DFT results

Within r2SCAN+U, ZnCr(BO3)2 (R-3, #148) is found to have a nearest-neighbour bond length d(B–O) of 1.38 Å, a nearest-neighbour bond length d(Cr–O) of 1.92 Å and a nearest-neighbour bond length d(Zn–O) of 2.11 Å. Within r2SCAN+rVV10, GaH2Br5 (P1) is found to have a heat of formation of -0.57 eV atom⁻¹. HfCu4In (F-43m, #216) was studied in r2SCAN, where its Im ε_inter at ħω = 0.5 eV equals 8.9, its Im ε_inter at ħω = 0.75 eV equals 5.5, its Im ε_inter at ħω = 1 eV equals 14, its Im ε_inter at ħω = 1.25 eV equals 71, its Im ε_inter at ħω = 1.5 eV equals 68 and its Im ε_inter at ħω = 2 eV equals 36. Within r2SCAN, Ta2Te (C2/m, #12) is found to have a reflectance at 450 nm of 47 %, a reflectance at 550 nm of 49 %, a reflectance at 633 nm of 52 % and a reflectance at 650 nm of 53 %. Within r2SCAN, Mg2Rh2Al (P4/mbm) is found to have an ωp of 4.32 eV, a root-mean-square Fermi velocity of 7.13 ×10⁵ m/s, a product of resistivity and mean free path of 20.8 ×10⁻¹⁶ Ω m², a lowest Drude plasma frequency of 2.76 eV, a maximum plasma frequency of 6.39 eV and a ρ0λ along the best axis of 10.2 ×10⁻¹⁶ Ω m². Ti2Cu2In (P4/mbm) was studied in r2SCAN, where its ωp equals 2.22 eV, its root-mean-square Fermi velocity equals 3.51 ×10⁵ m/s, its product of resistivity and mean free path equals 36.1 ×10⁻¹⁶ Ω m², its lowest Drude plasma frequency equals 1.11 eV, its maximum plasma frequency equals 3.50 eV and its ρ0λ along the best axis equals 14.9 ×10⁻¹⁶ Ω m². Within r2SCAN, ErWO4Cl (C2/m, #12) (remark: 4f levels left out) is found to have a calculated V(∂Eg^dir/∂V) of -0.86 eV and a B of 80.2 GPa. Y3RhPd2 (Cmmm) was studied in r2SCAN, where its Fermi-level density of states equals 0.50 per eV per atom. K2MnTiS4 (Fddd, #70) was studied in r2SCAN+rVV10 shifted to the HSE06 gap, where its refractive index extrapolated to infinite wavelength equals 2.10, its clamped-ion dielectric permittivity ε(∞) equals 4.42, its refractive index n (λ = 589 nm) equals 2.24, its long-wavelength birefringence equals 0.215, its optical birefringence at 589 nm equals 0.241 and its direct absorption onset at α = 1 μm⁻¹ equals 2.60 eV. Within r2SCAN, CaCu2GeSi (I4mm, #107) is found to have a real permittivity ε′ at 633 nm of 0.09 and an imaginary permittivity ε″ at 633 nm of 8.2. Within r2SCAN+rVV10, KBeInF4 (P21/m, #11) is found to have a heat of formation of -2.94 eV atom⁻¹. Within r2SCAN, Y6SbS5 (C2/m, #12) is found to have a stiffness matrix element C46 of 30.0 GPa. Within r2SCAN, Zr3ZnAl (Cmcm) is found to have an Im ε_inter at ħω = 3 eV of 15 and an Im ε_inter at ħω = 5 eV of 8.0. Within HSE06, alpha-silver gallium oxide (R-3m, #166) is found to have a calculated bandgap of 2.02 eV. As measured, it has a band gap of 2.5 eV (3-layer polytype, powder, diffuse reflectance). Within r2SCAN, La2Ti3O9 (I23, #197) is found to have a heat of formation of -3.47 eV atom⁻¹. Within r2SCAN+rVV10, Ag2PS5 (Cm, #8) is found to have a hyperbolic spectral bandwidth Δ(ħω) of 0.20 eV and an interband ε2 averaged over 800–2500 nm of 3.7. Sr2MgZn5 (Cmcm, #63) was studied in r2SCAN, where its cell volume per atom equals 23.0 Å³ per atom. Within r2SCAN, Y2Pd4InAl (P-3m1) is found to have a stiffness matrix element C11 of 168 GPa, a stiffness matrix element C12 of 99.4 GPa, a stiffness matrix element C13 of 81.7 GPa, a stiffness matrix element C33 of 146 GPa, a stiffness matrix element C44 of 36.2 GPa and a stiffness matrix element C14 of 5.3 GPa. Within r2SCAN, ScTiAl2 (P4/mmm, #123) is found to have a magnetization M of 0.00 Bohr magnetons per atom. SrFe2C2 (I4/mmm, #139) was studied in r2SCAN, where its partial DOS of Sr 4d states at EF per eV and Sr atom equals 0.11, its partial DOS of Fe 3d states at EF per eV and Fe atom equals 0.41 and its partial DOS of C 2p states at EF per eV and C atom equals 0.070. Within r2SCAN, BaNi3 (P63/mmc, #194) is found to have a Ba 5p orbital occupancy per atom of 6.0, an occupied Ba 5p band center relative to the Fermi level of -13.61 eV, a Ni 3d orbital occupancy per atom of 8.9 and an occupied Ni 3d band center relative to the Fermi level of -1.64 eV. Within r2SCAN, Y2MgZn3Ga4 (P-4m2) is found to have a ρλ along the worst axis of 33.4 ×10⁻¹⁶ Ω m². Within r2SCAN, Ca5YMg6 (Immm, #71) is found to have a ρλ along the worst axis of 16.2 ×10⁻¹⁶ Ω m². Within r2SCAN+rVV10, Na2BaGeTe4 (I-42m, #121) is found to have a Ba NQCC (absolute value) of 31.4 MHz, a highest NQR transition frequency for Ba of 15.7 MHz, an EFG tensor eigenvalue Vzz for Ge of 0.94 ×10²¹ V/m², an EFG asymmetry (Ge) of 0.00, a Ge NQCC (absolute value) of 4.46 MHz and a highest NQR transition frequency for Ge of 0.743 MHz. Within r2SCAN+rVV10, Cs3Sn2I2Br5 (I4/mmm) is found to have a density-of-states mass of conduction electrons of 0.73 m_0, a Nc at room temperature of 1.6e+19 cm^-3, an energy of the next conduction band above the lowest one of 0.00 eV, a hole mass of 0.17 m_0, a hole density-of-states effective mass of 0.45 m_0 and an effective valence band density of states (300 K) of 7.6e+18 cm^-3. RbSrCrF6 (Imma, #74) was studied in HSE06, where its calculated bandgap equals 4.83 eV. Within r2SCAN with spin–orbit coupling, Bi2InSe4Cl (C2/m, #12) is found to have an energy separation of the spin-split valence bands of 0.00 meV, a valence-band spin-splitting coefficient α of 0.00 eV Å, a spin-orbit-induced spin splitting in the conduction band of 0.00 meV and a conduction-band spin-splitting coefficient α of 0.00 eV Å. C10H8Br2Cl2N2Pt (P-1) was studied in r2SCAN+rVV10, where its heat of formation equals -0.09 eV atom⁻¹. Within HSE06, MnGeS4 (C2/m, #12) is found to have a calculated lowest direct bandgap of 1.37 eV. Within r2SCAN shifted to the HSE06 gap, NaLiTb2Se4 (Imma) is found to have a refractive index extrapolated to infinite wavelength of 2.42, a clamped-ion dielectric permittivity ε(∞) of 5.84, a refractive index n (λ = 589 nm) of 2.59, a long-wavelength birefringence of 0.003, an optical birefringence at 589 nm of 0.005 and a direct absorption onset at α = 1 μm⁻¹ of 3.15 eV. Within r2SCAN, CsLiCdP2O7 (Pmc21, #26) is found to have a stiffness matrix element C11 of 77.1 GPa, a stiffness matrix element C12 of 39.2 GPa, a stiffness matrix element C13 of 40.4 GPa, a stiffness matrix element C22 of 80.8 GPa, a stiffness matrix element C23 of 29.3 GPa and a stiffness matrix element C33 of 76.3 GPa. Within r2SCAN+rVV10, K3Na3GeI8 (R-3m, #166) is found to have a ΔE_hull of 21 meV per atom, a cohesive energy per atom of 2.76 eV atom⁻¹, a ρ_calc of 3.62 g/cm3 and a SOC-corrected formation energy of -1.294 eV atom⁻¹.